DFT results

PET-OMAD-S (machine-learned potential) predicts that cubic LiNi₃H₄ (Pm-3m, #221) has a v_t (polycrystal) of 3.891 km/s and a Debye temperature from elastic constants of 705.8 K.
r²SCAN predicts that trigonal HfMoCN (P3m1, #156) has a calculated bandgap of 0.00 eV.
GGA-PBEsol gives SrMgO2 (P4/mmm) an average volume per atom of 13.9 Å^3/atom.
GGA-PBEsol gives tetragonal KNa₂CuO₂ (I4mm, #107) (external pressure of 4 GPa) (remark: doubtful) a directionally averaged hole effective mass (harmonic mean) of 2.366 m₀.
GGA-PBEsol predicts that half-Heusler ScNiSb (+2.25% biaxial strain parallel to (001), zero out-of-plane strain) has a mean nearest-neighbour distance of 2.653 angstrom, a shortest Ni–X distance (X in the first shell) of 2.653 angstrom and a maximum first-shell bond length around nickel of 2.653 angstrom.
GGA-PBE predicts that antifluorite Rb2S (Fm-3m) has a calculated E_g^dir of 2.292 eV.
revTPSS predicts that hexagonal niobium(III) nitride (P6₃mc, #186) (remark: doubtful: it includes the strain energy of another functional's geometry) has a ΔE (vs. P63/mmc phase) of 496.9 meV per atom.
Stillinger-Weber (force field) predicts that cubic CdHg₃Se₄ (P-43m, #215) has an E_mix (ref. HgSe and CdSe, both F-43m) of 0.059 meV per atom.
In the lab, unstrained CuAlO2 (rhombohedral delafossite, R-3m) shows a highest zone-centre phonon of 767.2 cm⁻¹ (Raman spectroscopy). GGA-PBEsol predicts that 3R-copper aluminum dioxide (ε_[11-20] = +0.75%, uniaxial) (remark: without LO-TO splitting) has a maximum zone-center phonon frequency (no LO-TO splitting) of 752 cm^-1.
GGA-PBEsol gives LiZnP (F-43m) (-2.25% uniaxial strain along [111]) a total energy per atom referenced to zero strain of 3.682 meV per atom and a uniaxial stress (tension positive) of -3.292 GPa.
r²SCAN gives Ti₂AlN MAX phase ((0001) biaxial strain, ε = +2.4%) an average volume per atom of 13.5 Å^3/atom.
In the lab, unstrained BAs (zincblende, F-43m) shows a band gap of 1.83 eV (single crystal, UV-Vis transmission). PBE0@PBE gives cubic boron monoarsenide (F-43m, #216) ((001) biaxial strain, ε = -3%) a calculated bandgap of 2.05 eV.
r²SCAN predicts that D022 NbPd3 (I4/mmm) (+3.6% shear strain between [001] and [110]) has a density of states N(E) averaged over approximately E_F ± 0.2 eV of 0.450 states/eV per atom, a mean Fermi velocity ⟨v_F⟩ of 4.764 10⁵ m/s, a total energy per atom referenced to zero strain of 6.981 meV per atom and a shearing stress of 4.072 GPa.
Experimentally, RbCl (Fm-3m) has a band gap of 8.2 eV (rocksalt, 80 K, direct, Γ15(3/2)-Γ1 interband threshold, optical absorption). PBE0@PBE gives B1 rubidium chloride a calculated E_g^dir of 7.096 eV.
MACE-MPA-0+D3(BJ) (machine-learned potential) gives rhombohedral magnesium metagermanate (R-3c, #167) a frequency of the lowest Γ-point optical mode (negative values denote imaginary frequencies) of 29.16 cm^-1.
GGA-PBE gives trigonal dititanium carbide (R-3m, #166) an average volume per atom of 13.2 Å^3/atom.